SrPbNd₄O₈ (space group Amm2), under biaxial strain of +3% in the (010) plane, other dimensions fixed | DFT (PBE) | largest local spin magnetic moment μ_spin 2.901 Bohr magnetons | mean in-plane normal stress in the tension-positive convention 5.099 GPa
V₅NiO₉F₃ (space group Cm) | PBE+U | largest local spin magnetic moment μ_spin 1.880 Bohr magnetons
h-YFeO₃ (space group P6₃/mmc) | SCAN (remark: not the ground state) | largest local spin magnetic moment μ_spin 4.135 Bohr magnetons
MnFeCo₃Pt₃ (space group R3̄m), with the lattice vectors of MnFeCo₃Ni₃ | DFT (PBEsol) | largest local spin magnetic moment μ_spin 2.489 Bohr magnetons
LiNi₆Ge₄ (space group R3̄m) | DFT (PBE) | largest local spin magnetic moment μ_spin 0.000 Bohr magnetons
LaBa₃Ru₂O₉ (space group P6₃/mmc) | r2SCAN meta-GGA | largest local spin magnetic moment μ_spin 1.390 Bohr magnetons; vs observed: ordered moment = 1.4 μB (6-layer polytype, for Ru, 1.6 K, neutron powder diffraction)
FePO₄ (space group Cmcm), AFM stacking of FM (001) layers | DFT-LDA | largest local spin magnetic moment μ_spin 3.827 Bohr magnetons | energy relative to the ferromagnetically initialized state -57.19 meV per Fe atom; vs observed: FePO4 (Pnma): ordered moment = 4.15 μB (for Fe, at 2 K, by neutron diffraction, on a powder)
CoCrS₂Cl₂, isolated sheet | optB88-vdW | largest local spin magnetic moment μ_spin 2.929 Bohr magnetons
Cr₂O₃ (space group R3̄c) | rev-vdW-DF2 | largest local spin magnetic moment μ_spin 2.631 Bohr magnetons; vs observed: ordered moment = 2.8 μB (for Cr, 4.2 K)
Gd₂GaAlO₆ (space group Cm) | DFT (PBEsol) | largest local spin magnetic moment μ_spin 6.778 Bohr magnetons
Au2FeVF7 (space group Imma) | r2SCAN meta-GGA | largest local spin magnetic moment μ_spin 3.830 Bohr magnetons
Ba₂MnTl₂O₆ (space group I4/mmm) | r2SCAN meta-GGA | largest local spin magnetic moment μ_spin 3.950 Bohr magnetons
Sc2SbFeO6 (space group Cm) | DFT-LDA | largest local spin magnetic moment μ_spin 3.762 Bohr magnetons
BaNiInF₇ (space group C2/c) | PBE+U | largest local spin magnetic moment μ_spin 1.840 Bohr magnetons
MgCoO₂ (space group Pmn2₁), +2% equibiaxial strain in (010) | DFT (PBEsol) | largest local spin magnetic moment μ_spin 2.351 Bohr magnetons | strain energy E_s 4.160 meV/atom | mean in-plane normal stress in the tension-positive convention 2.990 GPa
V₂AsPO₈ (space group I4̄) | PBEsol+U | largest local spin magnetic moment μ_spin 1.877 Bohr magnetons